DFT results

compound	symmetry	case	theory	remark	result	observed
hexagonal AlHf$_{4}$C$_{3}$	P6$_{3}$/mmc, no. 194	+1% (11$\bar{2}$0) biaxial strain	MACE-MPA-0 (machine-learned potential)	-	strain energy per atom 3.840 meV per atom; half-trace of the in-plane stress tensor (compression negative) 4.159 GPa	-
Ti3TaSe8	P-3m1	-	r2SCAN+rVV10	-	density ρ 5.990 g/cm³; avg. NN distance r$_{NN}$ 2.562 Å; cell parameter a 3.528 Å; unit cell dimension c 24.60 Å; mean bond length between the Ti site and its 6 nearest neighbours 2.549 Å	-
orthorhombic Li$_{12}$As$_{2}$BiP	Imm2, no. 44	uniaxially strained by -3.6% along [010], zero transverse strain	PBEsol+D3(BJ)	doubtful	directionally averaged hole effective mass (harmonic mean) 0.415 m₀	-
GdAg3Si2	Imma	-	PBE+U	-	E$_{f}$ -0.1 eV atom⁻¹	-
tetragonal Zn$_{5}$Cu$_{4}$	I4/mmm, no. 139	-	vdW-DF-C09	-	electronic DOS in a window of about ±0.2 eV centered on the Fermi energy 0.209 states/eV per atom	-
Zr3TiO8	P-43m	-	LDA (VWN)	-	computed lowest direct band-gap energy E$_{dir}$ 3.422 eV	-
tetragonal MgPt$_{3}$	I4/mmm, no. 139	-	r²SCAN	-	mean atomic volume 15 Å^3/atom	MgPt3 (P4/mmm): volume 14.00 Å³/atom (diffraction)
orthorhombic Al$_{4}$NAs$_{3}$	Pmm2, no. 25	-	LDA	-	electronic DOS in a window of about ±0.2 eV centered on the Fermi energy 0.036 states/eV per atom	-
tetragonal YCuS$_{2}$	P$\bar{4}$m2, no. 115	-	r²SCAN	-	energy at which optical absorption first reaches 10 per micrometre 2.505 eV; optical reflectivity at a wavelength of 589 nm 27.05 %; refractive index at 589 nm 3.164; extinction coefficient k at 589 nm 0.091; refractive index at 193 nm 2.166; extinction coefficient k at 193 nm 1.482	-
Cs2N3I	P4/mbm	on the lattice of Cs2N3Br	SevenNet-0 (machine-learned potential)	-	G$_{H}$ 8.12 GPa; polycrystalline Young's modulus (Hill) 20.50 GPa; elastic tensor component C$_{11}$ 26.63 GPa; elastic tensor component C$_{12}$ 9.03 GPa; elastic tensor component C$_{13}$ 8.97 GPa; elastic tensor component C$_{33}$ 22.15 GPa	-
rhombohedral ordered Hg$_{0.75}$Mg$_{0.25}$Te	R3m, no. 160	-	GAM	-	G$_{H}$ 11.71 GPa; polycrystalline Young's modulus (Hill) 30.72 GPa; elastic tensor component C$_{11}$ 46.36 GPa; elastic tensor component C$_{12}$ 19.75 GPa; elastic tensor component C$_{13}$ 15.89 GPa; elastic tensor component C$_{33}$ 48.53 GPa	-
cubic NbSnBaNaO$_{6}$	F$\bar{4}$3m, no. 216	-	MACE-MPA-0 (machine-learned potential)	-	E$_{f}$ -2.4 eV atom⁻¹	-
hexagonal SnInCu$_{6}$	P$\bar{6}$m2, no. 187	+0.75% (0001) biaxial strain	GGA-PBEsol	-	mean atomic volume 14 Å^3/atom	-
BaSiF6	Fm-3m	-	RS-DDH	-	computed lowest direct band-gap energy E$_{dir}$ 12.84 eV	-
rhombohedral Co$_{3}$CrS$_{6}$	R$\bar{3}$, no. 148	-	N12	-	electronic DOS in a window of about ±0.2 eV centered on the Fermi energy 0.445 states/eV per atom; electron spin polarization in an energy window around E$_{F}$ -39.02 %; maximum site-projected spin moment 0.878 μ_B	-
trigonal Lu$_{2}$YLa$_{3}$O$_{9}$	P3m1, no. 156	-	r²SCAN	-	cell parameter a 3.779 Å; unit cell dimension c 17.83 Å; density ρ 7.527 g/cm³; avg. NN distance r$_{NN}$ 2.320 Å; min. Lu–1NN distance 2.171 Å; maximum first-shell bond length around lutetium 2.231 Å	-